DFT results

Formula	Symmetry	Case	measured	Functional	Remark	Result
Na4AuCl3	Pm-3m	-	-	DFT (PBEsol)	-	electron band mass 0.46 m_e
Ge2 Si1	P3̄m1	+1.5% biaxial strain in the (0001) plane, other dimensions held	-	HSE06 hybrid DFT	-	calculated direct band gap 0.954 eV
Cu1 Fe2 Pd3	P4/mmm	-	-	SevenNet-l3i5 (machine-learned potential)	-	elastic tensor component C44 87.06 GPa; ν_VRH 0.376; polycrystalline longitudinal elastic wave velocity v_l 5.835 km/s; polycrystalline transverse sound velocity 2.604 km/s; Debye temperature (elastic) 364.0 K
Ba2Rh2Zn	R-3m	-1.6% biaxial strain in the (0001) plane	-	HSE06 hybrid DFT	-	calculated bandgap 0.00 eV
Ba1 P2 Ti1	R3̄m	on the lattice of BaZrP2	-	PET-OMat-S (machine-learned potential)	without LO-TO splitting	ω_max(Γ) 262 cm-1
triclinic double perovskite Sr₂MgMoO₆	-	-	volume 12.27 Å³/atom (diffraction)	DFT (PBEsol)	-	volume per atom 12.2 A^3/atom
Na3 Se4 Ta1	I4̄2m	-	-	WC	doubtful	hole effective mass (harmonic mean over directions) 3.395 m_e
ordered RuTa₀.₅Nb₀.₅N₂	P3m1	-	-	DFT (PBEsol)	-	min. optical phonon freq. at Γ (imag. as negative) -44.97 cm-1
Pb5 Si3	Amm2	-	-	r2SCAN meta-GGA	-	mass per unit volume 7.187 g cm⁻³; average nearest-neighbor distance 2.607 Å; lattice parameter a 4.495 Å; lattice constant b 8.049 Å; unit-cell edge length c 14.31 Å; avg. distance from Pb to its 4 NNs 2.962 Å
Na5 P1 S1	P4/mmm	-	-	DD-r²SCANH	-	calculated bandgap 1.95 eV
Ag2 Al1 Zn2	I4/mmm	-	-	r²SCAN+SOC	-	density of states within about 0.2 eV of the Fermi energy 0.270 states/eV per atom
Cu9 Li1 Pd2	P3̄m1	-	-	OFR2	-	heat of formation -0.07 eV/atom
As2 Ba1 Mg1	P6̄m2	-	-	DFT-LDA	-	heat of formation -0.71 eV/atom
Ga1 N4 P1 Zn2	I4̄	+1% biaxial strain in the (001) plane	-	HSE06 hybrid DFT	without LO-TO splitting	ω_max(Γ) 898 cm-1
Cu1 Pd2 V1	I4/mmm	-	-	WC	-	magnetic moment per atom 0.00 μB/atom
Cd2 Mg5 Te7	R3m	-	-	DFT-LDA	-	calculated direct band gap 1.511 eV